| compound | space group | system | method | remark | result | observed |
|---|---|---|---|---|---|---|
| Al₂GaInSb₄ | Cm, No. 8 | - | DFT (PBE) | without LO-TO splitting | maximum zone-center phonon frequency (no LO-TO splitting) 300 cm^-1 | - |
| Ga₅InN₆ | Cm, No. 8 | - | PET-OMAD-S (machine-learned potential) | - | mean atomic volume 12.0 Å³ per atom | - |
| TaW₂N₃ | P6̄m2, No. 187 | - | DFT-LDA | - | D(E) averaged from about 0.2 eV below to about 0.2 eV above E_F 0.433 states/eV per atom | - |
| delafossite AlAuO₂ | R3̄m, No. 166 | relaxed from C2/m | DFT (PBEsol) | - | energy per atom referenced to the R3̄m structure 0.00 meV/atom | - |
| CoFe | P4/nmm | - | r2SCAN meta-GGA | - | D(E) averaged from about 0.2 eV below to about 0.2 eV above E_F 0.653 states/eV per atom; average Fermi velocity 4.382 10⁵ m/s; near-E_F spin polarization -61.18 %; maximum atom-resolved spin moment 2.788 μB | CoFe (Pm-3m): ordered moment = 2.9 μB (for Fe) |
| CrTa₃N₄ | C2/m, No. 12 | at 10 gigapascals | HSE06 hybrid DFT | doubtful | maximum atom-resolved spin moment 2.283 μB | - |
| GaAl₃O₆ | R3̄, No. 148 | - | DFT (PBE) | - | mean atomic volume 9.0 Å³ per atom | - |
| Ge₂SeTe | - | 2D slab, +6% in-plane biaxial strain | r²SCAN+rVV10 | - | CBM effective mass 0.29 m₀ | - |
| W6MoN7 | P-6m2 | +3% biaxial strain in the (11-20) plane | DFT (PBEsol) | - | mean atomic volume 10.5 Å³ per atom | - |
| Co₂NiMn | P4mm, No. 99 | - | PET-OMat-S (machine-learned potential) | - | lowest Γ-point phonon frequency excluding acoustic modes (imaginary reported as negative) 90.83 cm^-1 | - |
| RuGe₂ | Cmce, No. 64 | -1% (001) biaxial strain | BLYP | - | mean atomic volume 17.6 Å³ per atom | - |
| Li2SnWO6 | P4/m | - | GW (G0W0 from PBEsol) | - | calculated energy gap 3.75 eV | - |
| Al₂Sc₂YN₅ | R3̄m, No. 166 | - | DFT (PBEsol) | - | CBM effective mass 0.30 m₀ | - |
| AlBAsSb | R3m, No. 160 | +1.5% (0001) biaxial strain | r2SCAN meta-GGA | - | relative change in the (0001) interplanar spacing -0.652 % | - |
| B31 MnP | - | ε_[010] = +3%, uniaxial | DFT (PBE) | - | D(E) averaged from about 0.2 eV below to about 0.2 eV above E_F 0.494 states/eV per atom; near-E_F spin polarization -52.27 %; maximum atom-resolved spin moment 1.555 μB; applied uniaxial stress (σ > 0 for tension) 5.053 GPa | unstrained MnP (Pnma): ordered moment = 1.29 μB (for Mn) |
| NbLiO₃ | C2/m, No. 12 | - | PET-OMat-S+D3(BJ) (machine-learned potential) | - | lowest Γ-point phonon frequency excluding acoustic modes (imaginary reported as negative) -28.15 cm^-1 | - |